Computed values

CoNi2Al3 [P4/mmm]; PET-OMAD-S (machine-learned potential) (remark: without LO-TO splitting); ω_max(Γ): 360 1/cm
orthorhombic CuC₂N₃ [Cmcm], (010)-plane biaxial strain: +2%; r²SCAN+D3(BJ); lowest ω_opt(Γ) (< 0 if imaginary): 15.94 1/cm
tetragonal ScSi₂TaO₈ [I4̄]; DFT-PBEsol; zero-frequency electronic refractive index (directional average): 2.186; birefringence (ne − no): -0.038
BAlPSb [R3m]; LAK; hole effective mass (harmonic mean over directions): 0.245 m0
trigonal HfTaGaC [P3̄m1]; OFR2; atomic volume: 15.0 Å³ per atom
rhombohedral Ga₅PAsSb₃ [R3m]; PET-OMAD-S (machine-learned potential); atomic volume: 25.5 Å³ per atom
tetragonal BaZn₂Al₂ [P4/mmm]; rSCAN; near-Fermi-level density of states (DOS, window half-width ≈ 0.2 eV): 0.361 states/eV per atom
triclinic BaBiO₃ [P1̄]; DFT-PBEsol; a: 6.115 Å; b-axis lattice constant: 6.117 Å; cell parameter along the c axis: 6.145 Å; ρ: 8.002 g/cm^3; nearest-neighbor distance averaged over all atoms: 2.255 Å; mean interatomic distance between bismuth and its 6 nearest neighbouring atoms: 2.212 Å [observed: BaBiO3 (orthorhombic): density = 7.88 g/cm³]
InPO4 [I-4]; DFT-PBEsol; calculated direct band gap: 3.812 eV
hexagonal W₂N [P6₃/mmc], (101̄0)-plane biaxial strain: +4.5%; DFT-r2SCAN; calculated E_gap: 0.00 eV
monoclinic In₂GaAlSe₄ [C2], (001)-plane biaxial strain: +1.5%; DFT-r2SCAN; atomic volume: 28.5 Å³ per atom
tetragonal NbSiAs [P4/nmm], (110)-plane biaxial strain: -3%; MACE-MPA-0 (machine-learned potential); atomic volume: 15.8 Å³ per atom [observed: unstrained NbSiAs (P4/nmm): volume = 16.04 Å³/atom (diffraction)]
NSe2O [P-1]; rVV10 (remark: without LO-TO splitting); ω_max(Γ): 765 1/cm
CdHgZn2Se4 [I-4]; WC (remark: doubtful: it includes the strain energy of another functional's geometry); E_form: -0.52 eV/atom
orthorhombic Au₃Ga₂B [Pmm2]; PET-OMat-S (machine-learned potential); atomic volume: 17.1 Å³ per atom
rhombohedral GaAuBi₂ [R3m], P = 3 GPa; DFT-r2SCAN; atomic volume: 30.2 Å³ per atom
trigonal Be₂HgZn₃Te₆ [P3m1]; MACE-MPA-0 (machine-learned potential); E_form: -0.35 eV/atom
tetragonal Ca₃Zn₂Ga [P4/mmm]; HISS; lowest ω_opt(Γ) (< 0 if imaginary): 78.97 1/cm
trigonal RbLaSe₂ [P3̄m1]; DFT (LDA); hole effective mass (harmonic mean over directions): 0.623 m0
tetragonal Ti₃MoC₂N₂ [P4mm]; DFT-PBEsol; atomic volume: 9.7 Å³ per atom
triclinic GePb₂Si₂C₄Sn [P1], +1% uniaxial deformation along [001]; PET-MAD-S 1.6 (machine-learned potential); lowest ω_opt(Γ) (< 0 if imaginary): 85.12 1/cm
tetragonal TiTa₂W₃ [P4/mmm]; EAM (force field); G_Hill: 101.0 GPa; isotropic Young's modulus in the Voigt–Reuss–Hill (VRH) scheme: 263.8 GPa; c11: 332.1 GPa; c12: 177.4 GPa; c13: 174.8 GPa; c33: 325.3 GPa
orthorhombic Hg₂Al [Cmmm]; SCAN+rVV10 (remark: doubtful: it relaxed to a cell whose proportions differ from the given one's by over 8%); E_form: 0.12 eV/atom
orthorhombic Ga₂Al₃Sb₅ [Imm2]; DFT-r2SCAN; E_form: -0.24 eV/atom